Computed values

We ran DFT-r2SCAN on the (010) CuO₂Sr surface (Cmcm) (outermost layer O, subsurface Sr, from the bulk band edges) and found that its CBM depth below vacuum is 1.8 eV.

When the (213̄0) zinc oxide surface (outermost layer ZnO, subsurface ZnO, from the bulk band edges) is calculated with DFT-r2SCAN, the CBM depth below vacuum is 5.0 eV. Measurements on ZnO (P63mc) find an electron affinity of 4.35 eV (approximate).

We ran r2SCAN+rVV10 on the (100) germanium monosulfide surface (P4/nmm) (outermost layer half a layer of GeS, subsurface GeS, from the bulk band edges) and found that its CBM depth below vacuum is 3.7 eV. Experimentally, GeS (Pnma) has an electron affinity of 4.11 eV (photoemission ionisation energy minus band gap).

When the (110) Ag₂CdS₃SeSi surface (Cm) (outermost layer half a layer of Se, subsurface Ag, from the bulk band edges) is calculated with DFT-HSE06, the CBM depth below vacuum is 4.8 eV.

We ran DFT-HSE06 on the (001) surface of AgZn2AlS4 (I-42m) (ending in half a plane of Zn over 2 S, from the bulk band edges) and found that its CBM depth below vacuum is 3.3 eV.

We ran DFT-r2SCAN on the (101̄) Mg₂N₃Ta surface (C2/m) (outermost layer Mg2N3Ta, subsurface Mg2N3Ta, from the bulk band edges) and found that its CBM depth below vacuum is 3.0 eV.

When the (110) C₁₀H₈CoN₂S₂ surface (C2/c) (outermost layer H, subsurface H, C, C, H, CoN, N, CH, C, S and C₂S, from the bulk band edges) is calculated with DFT-HSE06, the CBM depth below vacuum is 2.3 eV.

We ran DFT-HSE06 on the (112) surface of Ba4P2O (I4/mmm) (ending in half a plane of O over P, from the bulk band edges) and found that its CBM depth below vacuum is 2.0 eV.

We ran r2SCAN+U on the (100) InMoO₄ surface (P2₁/c) (outermost layer O, subsurface Mo, from the bulk band edges) and found that its CBM depth below vacuum is 6.5 eV.

We ran r2SCAN+U on the (112̄0) F₆NiSr surface (R3̄m) (outermost layer 2 F, subsurface SrNiF₂, from the bulk band edges) and found that its CBM depth below vacuum is 7.5 eV.

We ran DFT-r2SCAN on the (101̄0) LiPSr surface (P6₃/mmc) (outermost layer Li (out of LiP), subsurface P (out of LiP) and 2 Sr, from the bulk band edges) and found that its CBM depth below vacuum is 1.4 eV.

When the (110) Ca₂O₈V₃ surface (C2/m) (outermost layer O, subsurface O and CaV, from the bulk band edges) is calculated with r2SCAN+U, the CBM depth below vacuum is 3.9 eV.

We ran DFT-HSE06 on the (010) surface of Ca2CuF8 (C2/m) (ending in 2 F over Ca2CuF4, from the bulk band edges) and found that its CBM depth below vacuum is 8.4 eV.

We ran DFT-HSE06 on the (011̄1) Mg₂Sb₂Zn surface (P3m1) (outermost layer Sb, subsurface Zn, from the bulk band edges) and found that its CBM depth below vacuum is 5.0 eV.

When the (010) As₂Ba surface (Pc) (outermost layer half a layer of Ba, subsurface 2 As, Ba and As, from the bulk band edges) is calculated with r2SCAN+rVV10, the CBM depth below vacuum is 2.5 eV.

When the (111) double perovskite Ba₂MnMoO₆ surface (outermost layer half a layer of Mn, subsurface BaO₃, from the bulk band edges) is calculated with DFT-HSE06, the CBM depth below vacuum is 1.6 eV.

When the (100) gallium arsenide surface (outermost layer half a layer of Ga, subsurface As, from the bulk band edges) is calculated with DFT-HSE06, the CBM depth below vacuum is 3.6 eV. Experimentally, it has an electron affinity of 4 eV (single crystal, (100) face, photoemission yield spectroscopy).

We ran r2SCAN+rVV10 on the (110) Ag₂AlGaTe₄ surface (I4̄) (outermost layer Te, subsurface AgAl, from the bulk band edges) and found that its CBM depth below vacuum is 4.1 eV.

We ran DFT-r2SCAN on the (0001) hexagonal lithium peroxide surface (outermost layer half a layer of Li, subsurface O, from the bulk band edges) and found that its CBM depth below vacuum is 0.3 eV.

We ran r2SCAN+rVV10 on the (010) sodium tetrabromogallate surface (Pnma) (outermost layer half a layer of Br, subsurface NaGaBr₂, from the bulk band edges) and found that its CBM depth below vacuum is 3.6 eV.

When the (103) stannite Ag₂CdSe₄Sn surface (outermost layer Ag, subsurface Se, from the bulk band edges) is calculated with r2SCAN+rVV10, the CBM depth below vacuum is 5.3 eV.

When the (112) manganese chromate surface (Cmcm) (outermost layer O, subsurface O, O and CrO, from the bulk band edges) is calculated with r2SCAN+U, the CBM depth below vacuum is 5.8 eV.

When the (100) surface of CsNdP4O12 (P21) (ending in O over O and P, from the bulk band edges) is calculated with DFT-HSE06 (remark: 4f levels left out), the CBM depth below vacuum is 2.2 eV.

We ran DFT-r2SCAN on the (001) Ba₃Sn₂ surface (P4₃2₁2) (outermost layer Ba, subsurface Sn, from the bulk band edges) and found that its CBM depth below vacuum is 1.5 eV.